lead hafnium bromide (PbHfBr<sub>6</sub>) (P-31c) by HSE -> computed least direct gap 3.37 eV
tungsten sulfide (W<sub>3</sub>S<sub>16</sub>) (P1) by r²SCAN+rVV10 -> volume 22.6 Å³ per atom
potassium platinum fluoride (KPtF<sub>6</sub>) (R-3) by r²SCAN -> volume 14.4 Å³ per atom
potassium platinum scandium sulfide (KPt<sub>2</sub>ScS<sub>6</sub>) (P-31m) by r²SCAN+rVV10 -> volume 24.3 Å³ per atom
Rh<sub>7</sub>Ga<sub>3</sub> intermetallic (C2/m) by GGA-PBE -> volume 14.2 Å³ per atom
As2SeS2 (Cmc21) by r²SCAN+rVV10 -> formation energy -0.13 eV per atom
ReCoGa<sub>4</sub> intermetallic (F222) by r²SCAN -> formation energy -0.09 eV per atom
HgTeI6 (P1) by GGA-PBE -> computed band gap 1.73 eV
chromium iron gallium silicide (Cr<sub>4</sub>FeGaSi<sub>2</sub>) (I4/mcm) by r²SCAN -> net magnetic moment 0.42 μB per atom
cesium rubidium tin oxide (CsRbSn<sub>2</sub>O<sub>3</sub>) (R-3m) by r²SCAN+rVV10 -> volume 24.2 Å³ per atom
titanium oxide (Ti<sub>2</sub>O<sub>3</sub>) (C2/c) by r²SCAN+U+rVV10 -> formation energy -3.15 eV per atom [observed: Ti2O3 (β, R-3c): formation enthalpy = -1520.9 kJ/mol (298 K)]
Cs<sub>2</sub>AgBiCl<sub>6</sub> double perovskite (Fm-3m) by GW (G0W0@HSE06) -> computed band gap 3.77 eV [observed: optical gap = 2.5 eV (from a Tauc plot for an indirect gap, at an unstated temperature, by diffuse reflectance, on a single crystal)]
lithium manganese ruthenium chloride (LiMnRuCl<sub>6</sub>) (C2) by r²SCAN+U+rVV10 -> formation energy -1.33 eV per atom
KInPo<sub>2</sub> (I4/mcm) by GGA-PBE -> net magnetic moment 0.00 μB per atom
Cd(VO)<sub>2</sub>(PO<sub>4</sub>)<sub>2</sub> (Fdd2) by r²SCAN+U -> volume 10.9 Å³ per atom [observed: volume = 10.93 Å³/atom (diffraction)]
Pb<sub>3</sub>HS<sub>3</sub>Br (Cm) by r²SCAN+rVV10 -> formation energy -0.61 eV per atom
Lu6WO12 (R-3) by GGA-PBE -> net magnetic moment 0.00 μB per atom
magnesium nickel oxide (Mg<sub>6</sub>NiO<sub>8</sub>) (Fm-3m) by r²SCAN+U -> density 3.82 g/cm³
MAX-phase Ta<sub>2</sub>GaC by r²SCAN -> net magnetic moment 0.00 μB per atom
Zr<sub>2</sub>V<sub>3</sub>Al intermetallic (P6<sub>3</sub>/mmc), double counting: fixed, kelvin: 600 by PBEsol+DMFT at 600 K with a fixed double counting, paramagnetic -> paramagnet's gap by DMFT 0.0 eV, mass enhancement by DMFT 1.3, electronic heat capacity coefficient γ by DMFT, per formula unit 33.9 mJ/(mol K²), paramagnet's largest lasting local moment along one axis by DMFT 0.5 μB, largest instantaneous local moment along one axis by DMFT 2.00 μB
potassium sodium molybdenum fluoride (K<sub>2</sub>NaMoF<sub>6</sub>) (Fm-3m) by GGA-PBE -> volume 16.2 Å³ per atom [observed: volume = 15.36 Å³/atom (diffraction)]
KHSO<sub>4</sub> (P2<sub>1</sub>2<sub>1</sub>2<sub>1</sub>) by r²SCAN -> volume 14.7 Å³ per atom [observed: KHSO4 (Pbca): volume = 13.95 Å³/atom (diffraction)]
barium lead fluoride (BaPb<sub>2</sub>F<sub>6</sub>) (P3), spin-unpolarized by PBE0 -> volume 16.7 Å³ per atom
sodium manganese niobium oxide (NaMn<sub>3</sub>Nb<sub>4</sub>O<sub>12</sub>) (Im-3) by r²SCAN -> volume 11.5 Å³ per atom